Calculated properties

crystal & space group & case & theory & remark & result & observed \\
\hline
AgCNS & R3m & +1% uniaxial strain along [1-100] & DFT (PBEsol) & - & strain-induced change in total energy 0.085 meV per atom; applied uniaxial stress (σ > 0 for tension) 0.128 GPa & - \\
rhombohedral SnSe$_2$ & R$\bar{3}$m, rhombohedral & external pressure of 6 GPa & r2SCAN+rVV10 & - & cell parameter a 3.739 Å; unit cell dimension c 17.38 Å; density 6.550 g/cc; mean nearest-neighbour distance 2.669 Å; shortest bond length from Se to its first coordination sphere 2.669 Å; longest Se bond length in the first coordination shell 2.669 Å & SnSe2 (trigonal, P-3m1) at ambient pressure: density = 6.01 g/cm³ \\
trigonal Al$_2$GaY$_3$N$_6$ & P3m1, trigonal & - & hybrid DFT (HSE06) & - & calculated direct gap E$_g$,dir 3.225 eV & - \\
monoclinic Al$_2$SSe$_2$ & Cc, monoclinic & under biaxial strain of +1% in the (010) plane & DFT (r2SCAN) & - & cell parameter a 11.77 Å; b-axis lattice constant 6.606 Å; unit cell dimension c 7.435 Å; density 3.278 g/cc; mean nearest-neighbour distance 2.285 Å; shortest bond length from Se to its first coordination sphere 2.428 Å & - \\
monoclinic AlZnFe$_3$Ca & P2/m, monoclinic & - & optB88-vdW & - & magnetic moment per atom 0.97 μB/atom & - \\
orthorhombic In$_2$KF$_7$ & Cmmm, orthorhombic & - & MS-PBEl & - & calculated direct gap E$_g$,dir 4.566 eV & - \\
GeSiO4 & Cmmm & - & LAK & - & volume 8.7 A^3/atom & - \\
Ru2Ir2Co & Immm & - & DFT (r2SCAN) & - & calculated bandgap 0.00 eV & - \\
tetragonal ordered Mg$_{0.2}$Zn$_{0.8}$S & I$\bar{4}$, tetragonal & - & DFT (LDA) & - & electron effective mass m* 0.18 m_e & - \\
La2Zn2Al4SiGe & Amm2 & - & rev-vdW-DF2 & - & density of states N(E) averaged over approximately E$_F$ ± 0.2 eV 0.496 states/eV per atom & - \\
orthorhombic AuRbSeS & Pmc2$_1$, orthorhombic & - & DFT (LDA) & - & enthalpy of mixing ΔH$_{mix}$ from the P4/mbm end members RbAuS$_2$ and RbAuSe$_2$ 1.914 meV per atom & - \\
tetragonal NiPtNb$_2$ & P4/mmm, tetragonal & - & DFT (PBEsol) & - & volume 14.9 A^3/atom & - \\
rhombohedral SnLiNO & R3m, rhombohedral & fixed LiGeNO cell & DFT (PBEsol) & - & calculated bandgap 1.46 eV & - \\
cubic Cu$_3$AsS$_4$ & P$\bar{4}$3m, cubic & - & HISS & doubtful & calculated direct gap E$_g$,dir 1.469 eV & Cu3AsS4 (Pmn21): smallest direct gap = 1.44 eV (optical and photocurrent spectra) \\
tetragonal GaK$_2$H$_5$ & P4/mmm, tetragonal & - & SevenNet-0 (machine-learned potential) & - & single-crystal elastic constant C44 13.71 GPa; Hill-averaged Poisson ratio 0.231; longitudinal wave speed c$_L$ in a polycrystal 4.217 km/s; v$_t$ (polycrystal) 2.495 km/s; θ$_D$^el 328.4 K & - \\
orthorhombic B$_5$N$_3$As$_2$ & Imm2, orthorhombic & - & DFT (PBEsol) & - & volume 8.6 A^3/atom & - \\
tetragonal PdHf$_5$ & P4/mmm, tetragonal & - & BLYP & - & calculated bandgap 0.00 eV & - \\
Pb3CdSnS5 & R3m & -0.5% uniaxial strain along [0001] & hybrid DFT (HSE06) & - & volume 24.8 A^3/atom & - \\
rhombohedral In$_4$CdAs$_4$Se & R3m, rhombohedral & - & DFT (r2SCAN) & doubtful: the gap is so narrow that the bands may be crossed or inverted & calculated direct gap E$_g$,dir 0.101 eV & - \\
tetragonal InZn$_2$AgSe$_4$ & I$\bar{4}$2m, tetragonal & - & AM05 & - & calculated direct gap E$_g$,dir 0.468 eV & - \\
triclinic ordered GaSe$_{0.75}$S$_{1.25}$ & P1, triclinic & - & MS0 & doubtful: it includes the strain energy of another functional's geometry & E$_{form}$ -0.47 eV atom⁻¹ & - \\
triclinic ZnAgLiSiSe$_3$Te & P1, triclinic & - & optB88-vdW & - & volume 25.4 A^3/atom & - \\
Ag2CdSnTe4 & I-42m & - & PET-MAD-S 1.6+D3(BJ) (machine-learned potential) & - & K$_0$ 43 GPa & - \\
rhombohedral PtCuF$_6$ & R$\bar{3}$, rhombohedral & - & rVV10 & doubtful: it includes the strain energy of another functional's geometry & E$_{form}$ -1.53 eV atom⁻¹ & - \\